Relaxed structures from a DFT study of Cd on Sc's site in Sc2O3 (Ia-3)

They can include metastable forms and reference structures, such as a clean host or a free molecule. Learned potentials proposed many of the starting structures, and made any amorphous part.

A periodic cell (CdO48Sc31, charge -1), relaxed in r2SCAN:
80
Lattice="0 0 -9.8336 0 9.8336 0 9.8336 0 0" pbc="T T T"
Cd 0.004 0.005 -9.833
Sc 7.373 7.021 -9.819
Sc 2.468 7.709 -9.823
O 3.505 1.285 -8.893
O 6.295 3.629 -8.901
O 1.394 6.173 -8.898
O 8.328 8.479 -8.776
O 8.77 1.505 -8.48
O 0.94 3.507 -8.55
O 5.846 6.296 -8.539
O 4.017 8.438 -8.544
O 6.172 0.936 -8.44
O 3.63 3.983 -8.441
O 8.538 5.817 -8.443
O 1.353 8.772 -8.332
Sc 4.904 2.451 -7.734
Sc 9.818 7.365 -7.713
Sc 7.708 0.013 -7.369
Sc 2.102 4.907 -7.384
Sc 7.015 4.907 -7.38
Sc 2.812 9.815 -7.377
Sc 9.816 2.459 -7.022
Sc 4.927 7.378 -7.02
O 1.286 0.94 -6.33
O 8.536 3.987 -6.3
O 3.628 5.851 -6.316
O 6.204 8.899 -6.299
O 3.982 1.393 -6.205
O 5.848 3.521 -6.207
O 0.932 6.297 -6.207
O 8.896 8.437 -6.177
O 1.393 3.631 -5.853
O 6.312 6.204 -5.851
O 3.535 8.536 -5.851
O 8.438 1.293 -5.819
Sc 4.915 -0.001 -4.919
Sc 9.832 0 -4.921
Sc 2.451 2.102 -4.931
Sc 7.375 2.816 -4.909
Sc 4.914 4.916 -4.918
Sc 9.833 4.917 -4.919
Sc 2.455 7.017 -4.929
Sc 7.381 7.731 -4.909
O 6.295 1.297 -3.988
O 3.517 3.629 -3.987
O 8.437 6.201 -3.985
O 1.392 8.54 -4.021
O 0.936 1.395 -3.662
O 8.899 3.535 -3.632
O 3.983 6.313 -3.632
O 5.85 8.439 -3.634
O 3.627 0.934 -3.539
O 6.203 3.982 -3.522
O 1.295 5.847 -3.539
O 8.546 8.892 -3.509
Sc 4.903 2.456 -2.819
Sc 0.016 7.374 -2.814
Sc 7.021 0.017 -2.461
Sc 2.816 4.927 -2.459
Sc 7.729 4.926 -2.455
Sc 2.123 9.817 -2.47
Sc 0.013 2.467 -2.126
Sc 4.927 7.382 -2.105
O 8.478 1.062 -1.506
O 1.292 4.016 -1.397
O 6.201 5.85 -1.398
O 1.059 8.329 -1.357
O 3.659 8.896 -1.397
O 5.814 1.396 -1.295
O 3.984 3.536 -1.299
O 8.889 6.326 -1.289
O 1.504 1.354 -1.063
O 8.436 3.659 -0.94
O 3.535 6.205 -0.936
O 6.326 8.548 -0.946
Sc 4.916 0 -0.002
Sc 7.363 2.124 -0.017
Sc 2.46 2.813 -0.017
Sc -0.001 4.916 -0.003
Sc 4.915 4.917 -0.003

A periodic cell (CdO48Sc31, charge +1, atomic moments summing to 1.8 μB), relaxed in r2SCAN:
80
Lattice="0 0 -9.8336 0 9.8336 0 9.8336 0 0" pbc="T T T"
Sc 2.475 2.824 -9.823
Sc 2.495 7.694 -9.83
O 3.514 1.289 -8.899
O 6.301 3.635 -8.895
O 1.393 6.193 -8.889
O 8.395 8.511 -8.826
O 8.821 1.436 -8.514
O 0.936 3.515 -8.548
O 5.851 6.312 -8.549
O 3.981 8.441 -8.543
O 6.191 0.945 -8.442
O 3.63 3.98 -8.442
O 8.539 5.85 -8.444
O 1.321 8.823 -8.399
Sc 4.913 2.462 -7.719
Sc 9.826 7.337 -7.697
Sc 2.822 0.013 -7.359
Sc 2.114 4.913 -7.374
Sc 7.017 4.918 -7.372
Sc 7.692 0.004 -7.34
Sc 0.011 2.478 -7.013
Sc 4.914 7.368 -7.021
O 1.286 0.938 -6.321
O 8.545 3.982 -6.314
O 3.627 5.855 -6.312
O 6.195 8.891 -6.305
O 3.978 1.394 -6.205
O 5.854 3.525 -6.207
O 0.94 6.303 -6.2
O 8.887 8.439 -6.195
O 8.441 1.291 -5.854
O 1.394 3.63 -5.856
O 6.308 6.204 -5.857
O 3.52 8.547 -5.855
Sc -0.001 0 -4.918
Sc 4.916 0.001 -4.92
Sc 2.461 2.115 -4.922
Sc 7.368 2.812 -4.922
Sc -0.001 4.917 -4.918
Sc 4.916 4.916 -4.92
Sc 2.464 7.018 -4.918
Sc 7.37 7.719 -4.917
O 6.312 1.286 -3.983
O 3.524 3.629 -3.981
O 8.437 6.203 -3.984
O 1.392 8.539 -3.985
O 0.945 1.396 -3.643
O 8.89 3.53 -3.64
O 3.978 6.308 -3.63
O 5.852 8.439 -3.633
O 3.635 0.941 -3.533
O 6.205 3.978 -3.527
O 1.287 5.852 -3.524
O 8.544 8.895 -3.517
Sc 4.918 2.463 -2.818
Sc 9.819 7.355 -2.826
Sc 2.812 4.914 -2.467
Sc 7.72 4.92 -2.464
Sc 2.136 9.829 -2.5
Sc 7.009 9.82 -2.479
Sc 0.004 2.497 -2.142
Sc 4.919 7.371 -2.117
O 8.511 1.01 -1.439
O 1.291 3.983 -1.394
O 6.202 5.852 -1.398
O 3.639 8.887 -1.398
O 5.849 1.391 -1.295
O 3.981 3.521 -1.29
O 8.895 6.319 -1.29
O 1.01 8.396 -1.325
O 1.436 1.322 -1.013
O 8.437 3.64 -0.949
O 3.529 6.197 -0.945
O 6.318 8.545 -0.94
Cd 9.832 -0.001 -0.002
Sc 7.336 2.138 -0.009
Sc 4.916 4.917 -0.002
Sc 9.832 4.917 -0.002
Sc 7.356 7.009 -0.016
Sc 4.915 9.832 -0.003

A periodic cell (CdO48Sc31, atomic moments summing to 0.9 μB), relaxed in r2SCAN:
80
Lattice="0 0 -9.8336 0 9.8336 0 9.8336 0 0" pbc="T T T"
Sc 2.468 2.812 -9.828
Sc 2.487 7.701 -9.803
O 3.509 1.28 -8.895
O 6.302 3.626 -8.902
O 1.401 6.167 -8.899
O 8.387 8.507 -8.819
O 8.803 1.459 -8.515
O 0.941 3.503 -8.549
O 5.858 6.303 -8.548
O 4.02 8.437 -8.544
O 6.189 0.939 -8.447
O 3.631 3.97 -8.442
O 8.544 5.849 -8.444
O 1.357 8.78 -8.34
Sc 4.914 2.449 -7.724
Sc 0.023 7.356 -7.701
Sc 7.706 0.02 -7.352
Sc 2.11 4.904 -7.379
Sc 7.023 4.909 -7.38
Sc 2.812 9.812 -7.367
Sc 9.832 2.46 -7.021
Sc 4.925 7.369 -7.02
O 1.286 0.938 -6.321
O 8.544 3.978 -6.311
O 3.631 5.846 -6.317
O 6.207 8.893 -6.308
O 3.981 1.389 -6.204
O 5.856 3.52 -6.209
O 0.942 6.292 -6.201
O 8.889 8.437 -6.195
O 1.393 3.624 -5.857
O 6.315 6.2 -5.858
O 8.443 1.29 -5.835
O 3.538 8.534 -5.85
Sc 2.458 2.105 -4.926
Sc 7.37 2.809 -4.915
Sc 0.001 4.913 -4.921
Sc 4.918 4.914 -4.922
Sc 2.464 7.014 -4.927
Sc 7.376 7.722 -4.914
Sc 0.001 9.829 -4.92
Sc 4.919 9.828 -4.921
O 6.296 1.291 -3.99
O 3.522 3.626 -3.983
O 8.441 6.201 -3.984
O 1.393 8.534 -4.006
O 0.946 1.387 -3.646
O 8.891 3.534 -3.64
O 3.979 6.303 -3.63
O 5.853 8.435 -3.636
O 3.629 0.931 -3.535
O 6.201 3.978 -3.525
O 1.29 5.847 -3.529
O 8.55 8.886 -3.52
Sc 4.91 2.454 -2.819
Sc 0.002 7.365 -2.821
Sc 7.022 0.011 -2.473
Sc 2.808 4.915 -2.461
Sc 7.723 4.922 -2.462
Sc 2.13 9.805 -2.49
Sc 9.813 2.467 -2.142
Sc 4.921 7.376 -2.116
O 8.48 1.044 -1.502
O 1.289 3.976 -1.396
O 6.201 5.851 -1.398
O 3.646 8.886 -1.395
O 5.815 1.387 -1.296
O 3.978 3.524 -1.292
O 8.895 6.321 -1.293
O 1.032 8.365 -1.328
O 1.447 1.316 -1.023
O 8.435 3.657 -0.943
O 3.534 6.196 -0.94
O 6.326 8.544 -0.945
Sc 7.35 2.123 -0.04
Sc 0 4.913 -0.002
Sc 4.917 4.913 -0.001
Sc 7.366 7.01 -0.014
Cd 0 9.829 -0.004
Sc 4.917 9.828 -0.003

A periodic cell (CdO48Sc31, charge -1), relaxed in r2SCAN with forces of up to 0.15 eV/Å left:
80
Lattice="0 0 -9.8336 0 9.8336 0 9.8336 0 0" pbc="T T T"
Sc 4.914 4.919 -9.832
Sc 4.916 9.818 -9.825
O 3.625 1.373 -9.038
O 6.311 3.622 -8.902
O 1.391 6.18 -8.908
O 8.4 8.535 -8.899
O 4.038 8.326 -8.625
O 8.896 1.39 -8.549
O 0.934 3.518 -8.543
O 8.545 5.839 -8.454
O 5.871 6.289 -8.543
O 1.202 8.818 -8.519
O 6.216 0.928 -8.439
O 3.624 4.002 -8.443
Sc 4.912 2.45 -7.742
Sc 9.82 7.366 -7.736
Sc 2.102 4.918 -7.376
Sc 7.016 4.919 -7.378
Cd 2.775 9.831 -7.376
Sc 7.728 9.832 -7.377
Sc 9.819 2.468 -7.019
Sc 4.914 7.385 -7.015
O 8.544 3.998 -6.304
O 3.625 5.834 -6.309
O 6.216 8.903 -6.315
O 1.202 1.014 -6.237
O 5.872 3.547 -6.214
O 0.935 6.318 -6.21
O 8.897 8.442 -6.204
O 4.039 1.508 -6.132
O 8.399 1.298 -5.856
O 6.311 6.214 -5.851
O 1.393 3.654 -5.846
O 3.625 8.46 -5.717
Sc 4.917 0.019 -4.928
Sc 9.819 0.017 -4.912
Sc 2.456 2.119 -4.912
Sc 7.368 2.823 -4.919
Sc 0.002 4.924 -4.918
Sc 4.915 4.914 -4.923
Sc 2.469 7.016 -4.911
Sc 7.369 7.738 -4.917
O 6.319 1.303 -3.967
O 3.521 3.635 -3.975
O 8.433 6.209 -3.984
O 1.38 8.549 -3.995
O 0.929 1.395 -3.6
O 8.898 3.527 -3.626
O 3.988 6.294 -3.62
O 5.859 8.445 -3.627
O 3.622 0.946 -3.509
O 6.205 3.983 -3.523
O 1.284 5.853 -3.516
O 8.535 8.896 -3.519
Sc 4.916 2.456 -2.809
Sc 9.831 7.38 -2.823
Sc 2.099 0.001 -2.461
Sc 7.014 0.001 -2.461
Sc 2.815 4.915 -2.461
Sc 7.729 4.916 -2.461
Sc 9.828 2.453 -2.098
Sc 4.916 7.377 -2.113
O 8.533 0.94 -1.402
O 1.284 3.977 -1.406
O 6.204 5.847 -1.399
O 3.623 8.888 -1.412
O 5.859 1.39 -1.295
O 3.988 3.537 -1.301
O 8.896 6.305 -1.296
O 0.929 8.44 -1.321
O 6.319 8.532 -0.957
O 1.379 1.286 -0.926
O 8.431 3.625 -0.938
O 3.52 6.198 -0.948
Sc 7.368 2.097 -0.002
Sc 2.47 2.818 -0.007
Sc 0.002 4.908 -0.004
Sc 7.367 7.013 -0.006
Sc 2.456 7.714 -0.012
Sc 9.821 9.818 -0.01

A periodic cell (CdO48Sc31, charge +1), relaxed in r2SCAN with forces of up to 0.11 eV/Å left:
80
Lattice="0 0 -9.8336 0 9.8336 0 9.8336 0 0" pbc="T T T"
Sc 4.939 4.918 -9.829
Sc 7.379 7.031 -9.83
O 3.627 1.373 -9.05
O 6.307 3.631 -8.9
O 8.451 8.542 -8.896
O 1.379 6.341 -8.844
O 8.826 1.446 -8.586
O 0.93 3.568 -8.571
O 4.001 8.301 -8.641
O 3.62 4.011 -8.456
O 5.88 6.299 -8.536
O 6.196 0.926 -8.437
O 8.551 5.844 -8.432
O 0.953 9.331 -7.951
Sc 4.92 2.478 -7.745
Sc 9.753 7.328 -7.647
Cd 3.073 0.001 -7.375
Sc 7.716 -0.001 -7.376
Sc 2.104 4.916 -7.378
Sc 7.016 4.917 -7.375
Sc 9.752 2.505 -7.106
Sc 4.918 7.353 -7.004
O 0.951 0.496 -6.802
O 8.551 3.989 -6.319
O 3.619 5.818 -6.297
O 6.196 8.905 -6.316
O 5.88 3.535 -6.215
O 0.929 6.264 -6.182
O 8.825 8.388 -6.165
O 4 1.533 -6.108
O 8.452 1.292 -5.856
O 1.378 3.492 -5.91
O 6.307 6.202 -5.85
O 3.627 8.462 -5.701
Sc 4.94 0.004 -4.892
Sc 7.377 2.801 -4.922
Sc 0.009 4.889 -4.9
Sc 4.94 4.916 -4.922
Sc 2.476 7.007 -4.895
Sc 7.352 7.696 -4.897
Sc 9.769 9.764 -4.882
Sc 2.554 2.188 -4.832
O 6.337 1.292 -3.962
O 3.538 3.648 -3.957
O 8.465 6.195 -3.97
O 1.377 8.531 -3.946
O 0.954 1.374 -3.741
O 8.897 3.514 -3.637
O 3.998 6.288 -3.622
O 5.876 8.452 -3.622
O 3.65 0.967 -3.471
O 6.218 3.979 -3.524
O 1.294 5.84 -3.509
O 8.554 8.873 -3.501
Sc 4.957 2.463 -2.778
Sc 0.016 7.357 -2.777
Sc 2.122 0.001 -2.461
Sc 7.033 0 -2.459
Sc 2.823 4.916 -2.459
Sc 7.731 4.917 -2.459
Sc 0.015 2.477 -2.141
Sc 4.956 7.37 -2.139
O 8.554 0.961 -1.417
O 1.293 3.994 -1.41
O 6.217 5.854 -1.393
O 3.649 8.868 -1.448
O 5.876 1.382 -1.295
O 3.999 3.546 -1.295
O 8.899 6.318 -1.282
O 0.955 8.459 -1.177
O 1.376 1.3 -0.975
O 3.537 6.187 -0.961
O 6.336 8.541 -0.955
O 8.464 3.638 -0.949
Sc 2.556 7.648 -0.084
Sc 9.768 0.07 -0.036
Sc 7.352 2.137 -0.02
Sc 2.474 2.824 -0.026
Sc 0.008 4.944 -0.017
Sc 4.939 9.829 -0.027

A periodic cell (CdO48Sc31, charge +3, atomic moments summing to 1.8 μB), relaxed in r2SCAN with forces of up to 0.73 eV/Å left:
80
Lattice="0 0 -9.8336 0 9.8336 0 9.8336 0 0" pbc="T T T"
O 3.58 1.32 -8.992
O 6.311 3.643 -8.898
O 8.519 8.551 -8.877
O 1.368 6.352 -8.832
O 8.836 1.44 -8.594
O 0.935 3.584 -8.578
O 3.965 8.309 -8.614
O 3.626 3.993 -8.463
O 5.853 6.332 -8.547
O 6.188 0.929 -8.444
O 8.526 5.831 -8.432
O 0.958 9.354 -7.91
Sc 4.947 2.506 -7.763
Sc 9.722 7.26 -7.621
Cd 3.147 0 -7.374
Sc 7.711 0 -7.376
Sc 2.122 4.917 -7.378
Sc 7.005 4.916 -7.376
Sc 9.721 2.575 -7.133
Sc 4.944 7.325 -6.988
O 0.959 0.48 -6.847
O 8.525 4.001 -6.316
O 3.626 5.835 -6.291
O 6.189 8.902 -6.309
O 5.851 3.502 -6.204
O 0.936 6.249 -6.175
O 8.836 8.394 -6.157
O 3.965 1.525 -6.136
O 8.519 1.282 -5.873
O 1.368 3.481 -5.922
O 6.311 6.189 -5.853
O 3.584 8.513 -5.757
Sc 4.971 0.003 -4.858
Sc 7.385 2.803 -4.91
Sc 0.006 4.886 -4.888
Sc 4.938 4.92 -4.909
Sc 2.45 6.993 -4.887
Sc 7.363 7.682 -4.894
Sc 2.52 2.212 -4.792
Sc 9.755 9.743 -4.827
O 6.354 1.284 -3.979
O 3.539 3.651 -3.952
O 8.467 6.189 -3.968
O 1.387 8.529 -3.947
O 0.958 1.371 -3.728
O 8.897 3.511 -3.64
O 3.991 6.305 -3.632
O 5.872 8.451 -3.623
O 3.662 0.97 -3.487
O 6.221 3.972 -3.53
O 1.297 5.835 -3.51
O 8.55 8.861 -3.485
Sc 4.962 2.471 -2.777
Sc 0.014 7.344 -2.773
Sc 2.139 0 -2.461
Sc 7.038 0 -2.459
Sc 2.823 4.916 -2.459
Sc 7.727 4.917 -2.458
Sc 0.014 2.491 -2.144
Sc 4.961 7.361 -2.142
O 8.55 0.973 -1.434
O 1.297 3.998 -1.407
O 6.22 5.861 -1.387
O 3.662 8.864 -1.432
O 5.872 1.382 -1.294
O 3.991 3.526 -1.286
O 8.897 6.322 -1.278
O 0.959 8.463 -1.188
O 1.385 1.303 -0.974
O 8.466 3.644 -0.951
O 3.538 6.183 -0.967
O 6.354 8.549 -0.938
Sc 9.755 0.091 -0.09
Sc 2.522 7.623 -0.124
Sc 4.968 9.829 -0.059
Sc 7.363 2.15 -0.025
Sc 2.448 2.839 -0.034
Sc 0.005 4.947 -0.03
Sc 4.937 4.914 -0.009
Sc 7.386 7.029 -0.008

A periodic cell (CdO48Sc31, atomic moments summing to 0.9 μB), relaxed in r2SCAN:
80
Lattice="0 0 -9.8336 0 9.8336 0 9.8336 0 0" pbc="T T T"
O 3.617 1.364 -9.02
O 6.312 3.632 -8.902
O 1.386 6.194 -8.9
O 8.439 8.542 -8.896
O 8.901 1.395 -8.551
O 3.997 8.37 -8.571
O 0.941 3.525 -8.548
O 3.628 4 -8.451
O 5.853 6.321 -8.541
O 1.237 8.842 -8.489
O 6.222 0.932 -8.444
O 8.536 5.843 -8.441
Sc 4.922 2.461 -7.762
Sc 9.813 7.342 -7.715
Sc 7.737 0 -7.375
Sc 2.11 4.916 -7.376
Sc 7.013 4.917 -7.377
Cd 2.752 9.83 -7.375
Sc 9.813 2.491 -7.041
Sc 4.921 7.37 -6.98
O 1.238 0.992 -6.265
O 8.537 3.989 -6.309
O 3.627 5.829 -6.301
O 6.223 8.9 -6.308
O 3.996 1.46 -6.176
O 5.855 3.516 -6.209
O 0.941 6.31 -6.205
O 8.902 8.437 -6.201
O 8.441 1.29 -5.854
O 1.387 3.638 -5.853
O 6.314 6.201 -5.848
O 3.618 8.469 -5.73
Sc 2.452 2.129 -4.894
Sc 7.374 2.807 -4.917
Sc 0.003 4.919 -4.913
Sc 4.917 4.906 -4.916
Sc 2.472 7.015 -4.905
Sc 7.379 7.725 -4.915
Sc 4.928 9.826 -4.913
Sc 9.818 9.824 -4.893
O 6.32 1.291 -3.972
O 3.525 3.629 -3.974
O 8.441 6.206 -3.977
O 1.386 8.545 -3.98
O 0.936 1.392 -3.62
O 8.895 3.525 -3.632
O 3.99 6.289 -3.617
O 5.869 8.444 -3.625
O 3.631 0.95 -3.516
O 6.21 3.975 -3.524
O 1.287 5.852 -3.517
O 8.545 8.891 -3.519
Sc 4.925 2.457 -2.803
Sc 0.002 7.368 -2.81
Sc 2.114 0.002 -2.46
Sc 7.026 0 -2.46
Sc 2.812 4.915 -2.459
Sc 7.726 4.917 -2.459
Sc 0.002 2.465 -2.111
Sc 4.923 7.376 -2.116
O 8.545 0.943 -1.399
O 1.285 3.98 -1.401
O 6.208 5.858 -1.393
O 3.628 8.884 -1.399
O 5.87 1.391 -1.293
O 3.99 3.543 -1.3
O 8.896 6.308 -1.287
O 0.934 8.442 -1.301
O 1.384 1.286 -0.938
O 8.44 3.627 -0.943
O 3.523 6.205 -0.945
O 6.319 8.543 -0.946
Sc 4.926 0.013 -0.007
Sc 9.817 0.007 -0.025
Sc 7.378 2.109 -0.002
Sc 2.47 2.816 -0.014
Sc 0.001 4.913 -0.005
Sc 4.915 4.926 -0.002
Sc 7.374 7.025 -0.005
Sc 2.447 7.706 -0.025

A periodic cell (CdO48Sc31, charge +2, atomic moments summing to 0.9 μB), relaxed in r2SCAN with forces of up to 0.16 eV/Å left:
80
Lattice="0 0 -9.8336 0 9.8336 0 9.8336 0 0" pbc="T T T"
O 3.603 1.34 -9.019
O 6.306 3.636 -8.896
O 8.476 8.545 -8.889
O 1.373 6.346 -8.838
O 8.833 1.443 -8.59
O 0.931 3.576 -8.574
O 3.985 8.306 -8.621
O 3.623 3.998 -8.458
O 5.86 6.321 -8.541
O 6.193 0.928 -8.44
O 8.535 5.84 -8.432
O 0.957 9.335 -7.939
Sc 4.928 2.487 -7.737
Sc 9.736 7.297 -7.638
Sc 7.717 0.002 -7.376
Sc 2.114 4.914 -7.377
Sc 7.01 4.914 -7.374
Cd 3.11 9.817 -7.378
Sc 9.743 2.535 -7.117
Sc 4.938 7.336 -6.982
O 0.969 0.483 -6.836
O 8.542 3.993 -6.321
O 3.624 5.826 -6.293
O 6.195 8.906 -6.311
O 5.873 3.525 -6.208
O 0.931 6.257 -6.181
O 8.832 8.392 -6.162
O 3.981 1.527 -6.117
O 8.485 1.288 -5.864
O 1.375 3.486 -5.916
O 6.312 6.197 -5.848
O 3.607 8.485 -5.73
Sc 4.952 0.02 -4.881
Sc 7.381 2.802 -4.918
Sc 0.009 4.885 -4.895
Sc 4.938 4.913 -4.915
Sc 2.46 6.998 -4.892
Sc 7.359 7.694 -4.894
Sc 9.767 9.758 -4.861
Sc 2.547 2.197 -4.819
O 6.348 1.29 -3.968
O 3.538 3.65 -3.952
O 8.466 6.192 -3.97
O 1.381 8.529 -3.949
O 0.959 1.373 -3.737
O 8.896 3.514 -3.639
O 3.994 6.297 -3.627
O 5.871 8.457 -3.625
O 3.656 0.968 -3.471
O 6.22 3.976 -3.526
O 1.294 5.837 -3.509
O 8.555 8.873 -3.497
Sc 4.959 2.469 -2.78
Sc 0.013 7.351 -2.778
Sc 2.128 0.002 -2.462
Sc 7.037 0.002 -2.461
Sc 2.822 4.914 -2.459
Sc 7.726 4.918 -2.459
Sc 0.015 2.482 -2.146
Sc 4.958 7.368 -2.142
O 8.553 0.966 -1.423
O 1.294 3.995 -1.407
O 6.215 5.858 -1.39
O 3.653 8.866 -1.434
O 5.876 1.386 -1.294
O 3.993 3.535 -1.289
O 8.896 6.32 -1.281
O 0.955 8.458 -1.186
O 1.377 1.3 -0.973
O 8.465 3.642 -0.951
O 3.535 6.187 -0.963
O 6.343 8.547 -0.948
Sc 9.76 0.076 -0.059
Sc 2.529 7.635 -0.109
Sc 4.956 0.006 -0.048
Sc 7.359 2.145 -0.019
Sc 2.459 2.827 -0.027
Sc 0.005 4.946 -0.023
Sc 4.936 4.912 0
Sc 7.381 7.032 -0.005

A periodic cell (CdO96Sc63, charge -1), relaxed in r2SCAN:
160
Lattice="-9.8336 -9.8336 0 -9.8336 0 -9.8336 0 -9.8336 -9.8336" pbc="T T T"
O -11.339 -11.186 -18.606
O -13.822 -13.366 -18.375
O -16.032 -15.685 -18.271
Sc -12.649 -14.756 -17.208
Sc -11.958 -9.815 -17.2
Sc -14.744 -12.29 -16.856
Sc -9.849 -7.371 -16.857
O -16.035 -13.812 -16.144
O -13.466 -10.768 -16.131
O -8.546 -8.887 -16.149
O -15.685 -18.271 -16.032
O -13.812 -16.145 -16.035
O -10.768 -11.224 -16.007
O -18.271 -16.032 -15.685
O -13.352 -13.459 -15.685
O -11.221 -8.539 -15.65
Sc -17.208 -12.65 -14.755
Sc -9.832 -9.832 -14.752
Sc -7.376 -7.724 -14.756
Sc -12.289 -16.857 -14.744
Sc -14.749 -14.749 -14.749
Sc -12.287 -11.934 -14.745
O -13.366 -18.375 -13.822
O -16.145 -16.035 -13.812
O -11.224 -13.456 -13.811
O -8.434 -11.121 -13.81
O -13.36 -8.542 -13.81
O -10.767 -16.132 -13.466
O -15.684 -13.353 -13.459
O -13.811 -11.225 -13.456
O -8.891 -8.437 -13.46
O -10.772 -6.31 -13.458
O -13.458 -15.685 -13.353
O -18.374 -13.823 -13.366
O -8.541 -13.811 -13.36
O -6.209 -8.895 -13.358
O -11.12 -10.767 -13.341
Sc -14.755 -17.209 -12.65
Sc -9.83 -12.289 -12.645
Sc -16.856 -14.744 -12.29
Sc -11.933 -14.745 -12.287
Sc -12.645 -9.831 -12.289
Sc -7.725 -9.834 -12.293
Sc -2.809 -9.819 -12.297
Sc -11.944 -4.912 -12.291
Sc -9.814 -17.2 -11.958
Sc -14.744 -12.287 -11.934
Sc -4.911 -12.291 -11.944
Sc -9.834 -7.375 -11.942
O -11.186 -18.606 -11.338
O -8.538 -15.65 -11.221
O -13.456 -13.812 -11.225
O -18.606 -11.338 -11.186
O -16.006 -10.768 -11.225
O -6.207 -10.776 -11.231
O -11.121 -8.894 -11.225
O -8.546 -5.858 -11.234
O -10.767 -13.342 -11.12
O -8.894 -11.226 -11.121
O -13.81 -8.434 -11.121
O -4.017 -8.447 -11.129
O -5.856 -6.308 -11.126
O -10.781 -3.519 -11.122
O -11.224 -16.007 -10.768
O -16.131 -13.466 -10.768
O -6.309 -13.458 -10.772
O -13.341 -11.12 -10.768
O -3.518 -11.122 -10.781
O -8.441 -8.547 -10.773
O -11.231 -6.208 -10.777
Sc -2.467 -7.709 -9.852
Sc -7.371 -16.857 -9.849
Sc -9.831 -14.752 -9.832
Sc -12.289 -12.646 -9.83
Sc -17.2 -11.959 -9.815
Sc -7.375 -11.942 -9.834
Sc -14.752 -9.832 -9.832
Sc -9.834 -9.834 -9.834
Sc -4.915 -9.836 -9.836
Sc -12.292 -7.726 -9.833
Sc -7.378 -7.022 -9.838
Sc -9.836 -4.916 -9.836
Sc -4.917 -4.917 -9.834
Sc -12.296 -2.811 -9.818
O -8.436 -13.46 -8.891
O -11.226 -11.121 -8.895
O -16.149 -8.546 -8.886
O -6.326 -8.548 -8.9
O -13.358 -6.21 -8.895
O -3.536 -6.202 -8.9
O -8.443 -3.661 -8.899
O -8.887 -16.149 -8.546
O -13.811 -13.36 -8.542
O -15.65 -11.221 -8.539
O -5.857 -11.234 -8.547
O -10.773 -8.442 -8.546
O -1.061 -8.33 -8.481
O -8.9 -6.326 -8.548
O -11.121 -13.81 -8.434
O -8.546 -10.774 -8.442
O -13.46 -8.891 -8.436
O -3.661 -8.9 -8.443
O -6.211 -5.857 -8.443
O -11.129 -4.017 -8.447
O -8.481 -1.062 -8.33
Sc -9.833 -12.293 -7.726
Sc -14.756 -7.377 -7.723
Sc -4.923 -7.381 -7.734
Sc -9.852 -2.467 -7.709
Sc -7.723 -14.756 -7.376
Sc -16.857 -9.849 -7.371
Sc -11.942 -9.834 -7.375
Sc -7.022 -9.838 -7.378
Sc -7.734 -4.923 -7.38
Sc -2.811 -4.924 -7.378
Sc -9.837 -7.378 -7.022
Sc -4.912 -2.459 -7.018
O -13.458 -10.773 -6.31
O -8.548 -8.9 -6.326
O -11.126 -5.857 -6.308
O -1.292 -5.845 -6.301
O -6.209 -3.983 -6.314
O -8.895 -13.358 -6.209
O -10.776 -11.231 -6.208
O -5.856 -8.444 -6.211
O -3.983 -6.315 -6.209
O -8.9 -3.536 -6.201
O -6.307 -11.126 -5.857
O -11.233 -8.547 -5.858
O -8.443 -6.212 -5.857
O -3.522 -3.633 -5.855
O -6.301 -1.293 -5.846
Sc -12.291 -11.944 -4.912
Sc -9.835 -9.836 -4.916
Sc -4.917 -9.834 -4.917
Sc -7.38 -7.734 -4.923
Sc -2.459 -7.018 -4.912
Sc -9.834 -4.917 -4.917
Sc -4.918 -4.919 -4.919
Sc 0 -4.917 -4.917
Sc -7.378 -2.811 -4.924
Sc -4.917 0 -4.917
O -8.446 -11.129 -4.017
O -6.315 -6.209 -3.983
O -1.396 -3.636 -3.982
O -8.9 -8.444 -3.661
O -5.855 -3.523 -3.633
O -3.982 -1.397 -3.636
O -11.121 -10.781 -3.519
O -6.201 -8.9 -3.536
O -3.633 -5.856 -3.523
Sc -9.818 -12.297 -2.81
Sc -4.923 -7.378 -2.811
Sc -7.709 -9.853 -2.467
Sc -7.018 -4.912 -2.459
O -3.635 -3.983 -1.397
O -5.845 -6.302 -1.293
O -8.328 -8.481 -1.061
Sc -4.917 -4.917 0
Cd 0 0 0
